First-principles data

Crystal & Symmetry & Case & measured & Theory & Remark & Result \\
\hline
Bi$_4$Co$_3$MnO$_{12}$ & P4mm, no. 99 & - & - & HSE06 & - & HSE06 band gap 0.83 eV \\
Rb$_2$Sn(CO$_3$)$_2$ & R-3m, no. 166 & - & - & G0W0 with the Bethe-Salpeter equation (from r2SCAN) & estimated for the indirect exciton, with the direct one at 4.52 eV & computed optical gap E$_{opt}$ from G_0W_0 plus the Bethe-Salpeter equation 4.28 eV \\
LiLuS$_2$ & R-3m, no. 166 & - & - & an optimally tuned hybrid with spin-orbit coupling & - & computed energy band gap 3.47 eV \\
CaBiO$_3$ & R3, no. 146 & - & - & r2SCANh & - & computed energy band gap 1.86 eV \\
CdSiP2 & I-42d & - & band gap = 2.21 eV (chalcopyrite, 300 K, pseudodirect, undoped) & evGW0 & - & computed energy band gap 2.24 eV \\
CeTcFeB$_6$ & Imm2, no. 44 & - & - & r2SCAN & - & computed energy band gap 0.00 eV \\
K2W4O13 & Fmm2 & - & - & r2SCAN+U & - & net magnetic moment μ 0.00 μB/atom \\
fluor-topaz (Al$_2$SiO$_4$F$_2$) & - & - & - & DD-r2SCANH & - & computed energy band gap 10.74 eV \\
K$_2$BaW$_2$O$_8$ & R-3m, no. 166 & - & - & r2SCAN & - & heat of formation -2.60 eV per atom \\
vanadium(III) oxyfluoride (VOF) & P2$_1$/c, no. 14 & - & - & r2SCAN+rVV10 & - & heat of formation -2.99 eV per atom \\
Li$_3$CrF$_6$ & R-3, no. 148 & - & - & r2SCAN+U & - & heat of formation -3.14 eV per atom \\
Pr$_2$NiMnO$_6$ double perovskite & - & - & saturation moment per atom = 0.548 μB (polycrystal, 5 K, magnetisation to 5 T) & r2SCAN+U & 4f moments left out & maximum local magnetic moment 2.74 Bohr magnetons; saturation magnetic polarisation J$_s$ 0.50 T; E(lowest non-FM order) − E(FM) 29.1 meV per magnetic atom \\
NpTe$_2$ & P4/nmm, no. 129 & - & - & r2SCAN+rVV10 & - & saturation magnetic polarisation J$_s$ 0.52 T; abs(P(E$_F$)) 25 %; E(lowest non-FM order) − E(FM) 5 meV per magnetic atom \\
Ta$_3$VO$_6$ & P6$_3$/mcm, no. 193 & - & - & PBE & - & net magnetic moment μ 0.21 μB/atom \\
Na3CeF7 & Cm & - & - & r2SCAN & - & computed energy band gap 3.28 eV \\
AlRuReO$_6$ & P4$_2$nm, no. 102 & - & - & r2SCAN, at 300 K with vibrations & - & r2SCAN volume at room temperature including vibrational effects 10.03 Å3/atom \\
tetragonal cupric chromite & I4$_1$/amd, no. 141 & element: Cu & - & PBEsol+U+V (U and V by linear response) & - & largest magnetic moment on any atom calculated with PBEsol+U+V 2.49 Bohr magnetons \\
sodium fluoride (NaF) & I4$_1$md, no. 109 & - & NaF (Fm-3m): volume = 12.49 Å³/atom (341 K, diffraction) & r2SCAN+rVV10 & - & volume per atom 12.0 Å3/atom \\
CaMg2MnH8 & P-3m1 & - & - & r2SCAN & - & crystallographic density D$_x$ 2.31 g/cm3; energy relative to the most stable decomposition products 26 meV per atom; atomisation energy per atom 2.62 eV per atom \\
LaPtBeH & P4/nmm & - & - & r2SCAN & - & volume per atom 16.2 Å3/atom \\
Fe$_4$Co$_4$C & I4/mmm, no. 139 & - & - & r2SCAN & - & crystallographic density D$_x$ 7.96 g/cm3; energy relative to the most stable decomposition products 207 meV per atom; atomisation energy per atom 5.01 eV per atom; total DOS at the Fermi energy 0.44 per eV per atom \\
trigonal rubidium hexafluorogermanate & - & - & - & HSE06 & - & computed energy band gap 8.81 eV \\
ThMn$_2$As$_2$ & I4/mmm, no. 139 & - & - & r2SCAN & - & volume per atom 19.4 Å3/atom \\
CuFe$_3$O$_6$ & R-3, no. 148 & - & - & HSE06 & - & computed energy band gap 1.80 eV \\
SbIBr2Cl8 & P-1 & - & - & r2SCAN+rVV10 & - & net magnetic moment μ 0.00 μB/atom \\
LiFeMo$_3$Cl$_{12}$ & P312, no. 149 & - & - & r2SCAN+U+rVV10 & - & crystallographic density D$_x$ 3.33 g/cm3; energy relative to the most stable decomposition products 36 meV per atom \\
orthorhombic indium(II) sulfide & - & start: r²SCAN & band gap = 2.07 eV (orthorhombic, 4.2 K) & GW (G₀W₀@r2SCAN) & - & computed energy band gap 1.89 eV \\
TiMn2Au2 & I4/mmm & - & - & r2SCAN & - & volume per atom 16.3 Å3/atom \\
FeAlF$_6$ & R-3, no. 148 & - & - & HSE06 & - & HSE06 band gap 5.62 eV \\
BaZnSb2 & Imm2 & - & - & HSE06 & - & computed energy band gap 0.00 eV \\
BaPrNiO$_4$ & Amm2, no. 38 & - & - & r2SCAN & - & crystallographic density D$_x$ 6.99 g/cm3; energy relative to the most stable decomposition products 21 meV per atom \\
Rb$_2$LiYBr$_6$ elpasolite & - & - & - & r2SCAN+rVV10 & - & computed energy band gap 4.53 eV \\